Computed values

With r2SCAN meta-GGA, we obtain for OPr2Se2 (#14) (remark: 4f moments left out) a net magnetic moment of 0.0 μB/atom. With r2SCAN meta-GGA, we obtain for AuRhO2 (R-3m) a net magnetic moment of 0.0 μB/atom. Calculations on the sodium iridium arsenide Na2IrAs (#63) with r2SCAN meta-GGA yield a net magnetic moment of 0.0 μB/atom. With vdW-DF3-opt2, we obtain for ErCl3 (erbium chloride) (#155) (remark: 4f moments left out) a net magnetic moment of 0.0 μB/atom. With r2SCAN meta-GGA, we obtain for the Na-Pd-Pt compound NaPdPt (#74) a net magnetic moment of 0.0 μB/atom. Calculations on MnGa2F8 (P-1) with r2SCAN+rVV10 (remark: the magnetic order is undecided) yield a net magnetic moment of 0.0 μB/atom. With r2SCAN meta-GGA, we obtain for the Gd-Mg compound GdMg (#123) a net magnetic moment of 0.0 μB/atom. Experimentally, GdMg (Pm-3m) has a net moment of 2.5 μB/atom (roughly, the net moment of a canted state, at a low temperature, by magnetisation measurements). With DFT (PBE), we obtain for the Ho-Au compound HoAu3 (#51) (remark: 4f moments left out) a net magnetic moment of 0.0 μB/atom. With r2SCAN+U, we obtain for the copper vanadium fluoride CuVF8 (#13) (remark: the magnetic order is undecided) a net magnetic moment of 0.2 μB/atom. Calculations on the palladium scandium oxide PdScO2 (#194) with r2SCAN meta-GGA yield a net magnetic moment of 0.0 μB/atom. With DFT (PBE), we obtain for the europium rhodium silicide EuRh2Si2 (#139) a net magnetic moment of 1.4 μB/atom. Experimentally, it has a saturation moment per atom of 1.4 μB (tetragonal, single crystal, in a saturating field, SQUID magnetisation). With r2SCAN meta-GGA, we obtain for the V-Ni-Ga compound VNiGa (#216) a net magnetic moment of 0.0 μB/atom. Calculations on RbK3Ni4O8 (Cmm2) with r2SCAN meta-GGA yield a net magnetic moment of 0.0 μB/atom. Calculations on K2LiBi (P6/mmm) with r2SCAN meta-GGA yield a net magnetic moment of 0.0 μB/atom. With PBE0, we obtain for scheelite-type HfSiO4 (I41/a) a net magnetic moment of 0.0 μB/atom. With r2SCAN meta-GGA, we obtain for the zirconium vanadium germanide ZrVGe (#139) a net magnetic moment of 0.0 μB/atom. With r2SCAN+rVV10, we obtain for AlP3O9 (aluminum metaphosphate) (#148) a net magnetic moment of 0.0 μB/atom. Calculations on rock-salt lanthanum monotelluride (#225) with r2SCAN+rVV10 yield a net magnetic moment of 0.0 μB/atom. Calculations on F3Li7Si (#123) with r2SCAN meta-GGA yield a net magnetic moment of 0.0 μB/atom. With r2SCAN meta-GGA, we obtain for the cobalt nickel boride Co3NiB2 (#42) a net magnetic moment of 0.0 μB/atom. Calculations on the cesium mercury chloride CsHg2Cl3 (#123) with HSE06 hybrid DFT yield a net magnetic moment of 0.0 μB/atom. With DFT (PBE), we obtain for TbB3O6 (R3) (remark: 4f moments left out) a net magnetic moment of 0.0 μB/atom. With r2SCAN+rVV10, we obtain for the cesium nickel iodide Cs2NiI6 (#164) a net magnetic moment of 0.0 μB/atom. Calculations on the gold aluminum sulfide AuAlS2 (#166) with r2SCAN meta-GGA yield a net magnetic moment of 0.0 μB/atom.